Ga2AlP3 in P3m1 by r2SCAN+D3(BJ) => enthalpy of formation -0.59 eV per atom
ZrHfBa2O6 in P4/mmm, tetragonal, ε_[001] = +0.75%, uniaxial by DFT (PBEsol) => calculated Eg (direct) 3.452 eV
Fe4N in Pm-3m by r2SCAN meta-GGA (remark: doubtful) => single-crystal elastic constant C11 299.5 GPa, single-crystal elastic constant C12 155.6 GPa, single-crystal elastic constant C44 -0.01 GPa
La2PdO4 in Fmmm, on the lattice of La2NiO4 by DFT (PBE) => avg. NN distance rNN 2.071 angstrom, average distance from the Pd site to its 4 nearest neighbors 1.944 angstrom
ZnCd2NiMg2 in F222, orthorhombic, ε_[100] = +1%, uniaxial by PET-OMat-S (machine-learned potential) => elastic strain energy 0.376 meV per atom, uniaxial stress (tension positive) 0.649 GPa
cubic perovskite CsCaCl3 in Pm-3m by DFT (PBE) => Hill-averaged Poisson ratio 0.265, polycrystalline P-wave velocity 3.850 km s⁻¹, vt (polycrystal) 2.177 km s⁻¹, elastic Debye temperature θD 225.5 K
ReMoS4, 2D slab by r2SCAN meta-GGA => unit cell dimension a 3.164 angstrom, b lattice parameter 5.569 angstrom, avg. NN distance rNN 2.386 angstrom, vertical height h between the lowest and highest atoms 3.203 angstrom
vacancy-ordered double perovskite SnCs2Cl6 in Fm-3m, cubic by MACE-MPA-0 (machine-learned potential) => average volume per atom 34.6 Å3/atom; vs experimental value: volume = 30.77 Å³/atom (diffraction)
RbNbS3 in Amm2 by DFT (PBEsol) => lowest q = 0 optical phonon frequency ν_opt (minus sign if imaginary) 82.02 cm-1
Ta2Si3C3Sn2 in R3m, rhombohedral by SevenNet-0 (machine-learned potential) (remark: doubtful: it includes the strain energy of another functional's geometry) => enthalpy of formation 0.34 eV per atom
YGe2SbS5, 2D slab by DFT (PBE) => enthalpy of formation -0.71 eV per atom
Sn4PbS5 in I4/mmm, tetragonal, +2% strain along [001], no Poisson relaxation by DFT (PBEsol) => elastic strain energy 3.982 meV per atom, uniaxial stress (tension positive) 2.591 GPa
Ni2Pt2GeSi3 in Pm by WC => near-Fermi-level density of states (DOS, window half-width ≈ 0.2 eV) 0.256 states/eV per atom
TiO2 in P42/nmc, on the lattice of HfO2 by rSCAN => calculated bandgap energy 2.18 eV; vs experimental value: unstrained TiO2 (phase not stated): band gap = 3.0 eV (bulk)
SnZrSr2O6 in I4/m, tetragonal, under biaxial strain of -0.75% in the (100) plane by rigid-ion Morse (force field) => elastic strain energy 1.541 meV per atom, avg. in-plane stress (+ = tension) -2.426 GPa
Al2SnGeO6 in R3, rhombohedral by DFT (PBEsol) => harmonic average of the effective mass of holes over crystal directions 1.553 mₑ
Zn3S2Se in P3m1, -1.5% biaxial strain in the (0001) plane by DFT (PBEsol) => elastic strain energy 4.825 meV per atom, avg. in-plane stress (+ = tension) -2.327 GPa
Ni2BiInO6 in R3, rhombohedral by r2SCAN meta-GGA (remark: doubtful: a missing or small moment may come from starting with too little spin, or none) => calculated bandgap energy 0.00 eV
Be3HgCdSe5 in Imm2, orthorhombic, +2.4% strain along [100], no Poisson relaxation by DFT (PBE) => avg. NN distance rNN 2.372 angstrom, shortest Hg nearest-neighbour distance 2.685 angstrom, longest Hg–neighbour distance in the first coordination sphere 2.686 angstrom
Ti3PbBa2O9 in Cmm2, orthorhombic by PBE+U (remark: doubtful: this method may have relaxed the cell to another structure than the given one) => average volume per atom 13.1 Å3/atom
CoRu3Si4 in Pm, at 4 GPa by DFT (PBE) => near-Fermi-level density of states (DOS, window half-width ≈ 0.2 eV) 0.605 states/eV per atom, spin polarization near EF -1.19 %, largest single-site spin moment (m_max) 0.460 μ_B
InYN2 in R-3m, rhombohedral, cell parameters taken from ScInN2 by DFT (PBEsol) => lowest q = 0 optical phonon frequency ν_opt (minus sign if imaginary) 142.3 cm-1, mean clamped-ion dielectric constant 8.194, static refractive index n(0) averaged over directions 2.862, optical anisotropy Δn (ne − no) -0.107
In2AlP2As in Cm, -2% uniaxial strain along [010] by PBE0 => calculated Eg (direct) 2.400 eV
SrTiGeO5 in P21/c, +2.4% biaxial strain in the (001) plane by DFT (PBEsol) => average volume per atom 13.1 Å3/atom; vs experimental value: unstrained SrTiGeO5 (P21/c): volume = 12.75 Å³/atom (diffraction)